Task: estimate the r2SCAN+D3(BJ) result for a neutral Ga interstitial in In4Ga4S3Se5 (space group P3m1) (48-atom cell).
Answer: calculated largest gap near E_F 0.581 eV and calculated energy separation between the highest filled and lowest empty states 0.000 eV

Q: What does HLE17 give for a neutral aluminum vacancy defect (next to 4 Sb) in orthorhombic ordered Ga0.4Al0.6As0.6Sb0.4 (space group Imm2) (30-atom cell)?
A: The calculated largest gap near E_F is 0.579 eV and the calculated energy separation between the highest filled and lowest empty states is 0.000 eV.

Q: What does M06-SX give for a neutral Ag-on-Rb antisite in RbAg3Se2 (space group C2/m) (36-atom cell)?
A: The calculated largest gap near E_F is 0.815 eV and the calculated energy separation between the highest filled and lowest empty states is 0.815 eV.

Task: estimate the HSE06 result for a neutral gallium-on-aluminum antisite defect in orthorhombic ordered Sc0.25Ga0.5Al0.25N (space group Amm2) (32-atom cell).
Answer: calculated largest gap near E_F 3.631 eV and calculated energy separation between the highest filled and lowest empty states 3.631 eV

Q: What does HSE06 give for an arsenic dopant on a sulfur site (site 3 of 5) in monoclinic Cd5ZnS5Te (space group Cm) (1 in 15)?
A: The calculated largest gap near E_F is 1.250 eV and the calculated energy separation between the highest filled and lowest empty states is 0.000 eV.

Q: What does HSE06 give for tetragonal K2NaTiOF5 (space group I4mm)?
A: The calculated largest gap near E_F is 6.108 eV and the calculated energy separation between the highest filled and lowest empty states is 6.108 eV.

Q: What does GW (G0W0 from PBEsol) give for tetragonal Sr3PbTe4 (space group P4/mmm)?
A: The calculated largest gap near E_F is 1.655 eV and the calculated energy separation between the highest filled and lowest empty states is 1.655 eV.

Task: estimate the HSE06 result for orthorhombic ordered W0.5Mo0.5SSe (space group Pmm2).
Answer: calculated largest gap near E_F 1.043 eV and calculated energy separation between the highest filled and lowest empty states 1.043 eV
When W0.5Mo0.5SSe (alloy, P63/mmc) is measured, the optical gap is 1.74 eV (nanostructure, UV-Vis absorbance).

Task: estimate the HSE06 result for Pb substituting for P (3-fold site) in MgP2 (space group Cmce) (1 in 48).
Answer: calculated largest gap near E_F 0.475 eV, calculated energy separation between the highest filled and lowest empty states 0.475 eV, net spin magnetic moment per cell 1 Bohr magnetons and highest spin moment of any atom 0.157 Bohr magnetons

Q: What does vdW-DF-cx give for a neutral Sn interstitial in Hf2Sn3S4Se6 (space group P3m1) (45-atom cell)?
A: The calculated largest gap near E_F is 0.354 eV and the calculated energy separation between the highest filled and lowest empty states is 0.000 eV.

Task: estimate the DD-RSH-CAM result for monoclinic AlNbO4 (space group C2/m).
Answer: calculated largest gap near E_F 6.681 eV and calculated energy separation between the highest filled and lowest empty states 6.681 eV

Q: What does HSE06 give for a rhenium dopant on an iron site in orthorhombic K2FeC4O4 (space group Fddd) (1 in 4)?
A: The calculated largest gap near E_F is 2.127 eV, the calculated energy separation between the highest filled and lowest empty states is 0.855 eV, the net spin magnetic moment per cell is 1 Bohr magnetons and the highest spin moment of any atom is 0.106 Bohr magnetons.

Q: What does DD-PBE0 give for zircon-type LuVO4?
A: The calculated largest gap near E_F is 5.167 eV and the calculated energy separation between the highest filled and lowest empty states is 5.167 eV.
Experimentally, it has a band gap of 3.79 eV (normal-incidence reflectance maximum).

Task: estimate the HSE06 result for rhombohedral Ba6Ni5O15 (space group R32).
Answer: calculated largest gap near E_F 2.420 eV, calculated energy separation between the highest filled and lowest empty states 2.420 eV and highest spin moment of any atom 1.700 Bohr magnetons

Task: estimate the DD-r2SCANH result for a bismuth dopant on a tellurium site (site 2 of 2) in monoclinic ordered Mg0.5Cd0.5S0.25Te0.75 (space group C2) (1 in 12).
Answer: calculated largest gap near E_F 1.265 eV, calculated energy separation between the highest filled and lowest empty states 1.265 eV, net spin magnetic moment per cell 1 Bohr magnetons and highest spin moment of any atom 0.352 Bohr magnetons

Q: What does GW (G0W0 from r2SCAN) give for a neutral magnesium vacancy defect in monoclinic LiMgFeO3 (space group C2) (36-atom cell)?
A: The calculated largest gap near E_F is 1.518 eV and the calculated energy separation between the highest filled and lowest empty states is 1.518 eV.

Q: What does HSE06 give for tetragonal ordered ZnS0.4Te0.6 (space group I-4m2)?
A: The calculated largest gap near E_F is 2.128 eV and the calculated energy separation between the highest filled and lowest empty states is 2.128 eV.

Q: What does r2SCAN give for a phosphorus dopant on an oxygen site (5-fold site) in perovskite YTiO3 (space group Pnma) (1 in 24)?
A: The calculated largest gap near E_F is 1.466 eV and the calculated energy separation between the highest filled and lowest empty states is 0.037 eV.
In the lab, undoped YTiO3 (orthorhombic perovskite, Pnma) shows a band gap of 1.0 eV (Mott gap).

Q: What does PBEsol give for chalcopyrite CdGeAs2 (space group I-42d) (remark: doubtful: the k-points may have missed a band edge, or a crossing of bands)?
A: The calculated largest gap near E_F is 0.251 eV.
When it is measured, the band gap is 0.57 eV.

Q: What does HSE06 give for trigonal PbHgSSe (space group P3m1)?
A: The calculated largest gap near E_F is 1.412 eV and the calculated energy separation between the highest filled and lowest empty states is 1.412 eV.

Task: estimate the HSE06 result for monoclinic WSTe (space group Cm).
Answer: calculated largest gap near E_F 0.867 eV and calculated energy separation between the highest filled and lowest empty states 0.867 eV

Q: What does HSE06 give for a bismuth dopant on an arsenic site (6-fold site) in orthorhombic Zn4As2Se (space group Cmcm) (1 in 8)?
A: The calculated largest gap near E_F is 0.824 eV and the calculated energy separation between the highest filled and lowest empty states is 0.824 eV.

Q: What does sX-LDA give for hexagonal Li10N3Br (space group P-6m2)?
A: The calculated largest gap near E_F is 2.120 eV and the calculated energy separation between the highest filled and lowest empty states is 2.120 eV.

Q: What does r2SCAN give for Rb3K2AuBi2 (space group R-3m)?
A: The calculated largest gap near E_F is 0.721 eV and the calculated energy separation between the highest filled and lowest empty states is 0.721 eV.

Task: estimate the PBEsol result for cubic WSnO4.
Answer: calculated largest gap near E_F 3.521 eV and calculated energy separation between the highest filled and lowest empty states 3.521 eV
Experimentally, it has a band gap of 2.7 eV (β, approximate).

Task: estimate the HSE06 result for a barium dopant on a strontium site in cubic SrTiO3 (1 in 8).
Answer: calculated largest gap near E_F 3.330 eV and calculated energy separation between the highest filled and lowest empty states 3.330 eV
Measurements on undoped SrTiO3 (Pm-3m) find a band gap of 3.2 eV (powder, photoelectrochemical photocurrent spectrum).

Q: What does HSE06 give for a sulfur dopant on a bromine site (site 2 of 3) in triclinic CuFeBr3I (space group P1) (1 in 12) (remark: doubtful)?
A: The calculated largest gap near E_F is 1.294 eV.

Q: What does r2SCAN+D3(BJ) give for trigonal Sn3PtS6Se2 (space group P3m1)?
A: The calculated largest gap near E_F is 0.548 eV and the calculated energy separation between the highest filled and lowest empty states is 0.548 eV.

Q: What does HSE06 give for a neutral scandium-on-yttrium antisite defect (site 3 of 3) in monoclinic Y3Sc2GaN6 (space group Cm) (36-atom cell)?
A: The calculated largest gap near E_F is 1.721 eV and the calculated energy separation between the highest filled and lowest empty states is 1.721 eV.

Q: What does HSE06+D3(BJ) give for monoclinic AlPS4 (space group C2/m)?
A: The calculated largest gap near E_F is 2.999 eV and the calculated energy separation between the highest filled and lowest empty states is 2.999 eV.

Q: What does HSE06 give for a chlorine dopant on an oxygen site (next to 1 Ge and 2 Ti) in orthorhombic TiGeO4 (space group Pmmm) (1 in 24)?
A: The calculated largest gap near E_F is 1.689 eV, the calculated energy separation between the highest filled and lowest empty states is 1.528 eV, the net spin magnetic moment per cell is 1 Bohr magnetons and the highest spin moment of any atom is 0.512 Bohr magnetons.

Q: What does HSE06 give for tetragonal Be2Zn3SSe4 (space group I-4m2)?
A: The calculated largest gap near E_F is 2.993 eV and the calculated energy separation between the highest filled and lowest empty states is 2.993 eV.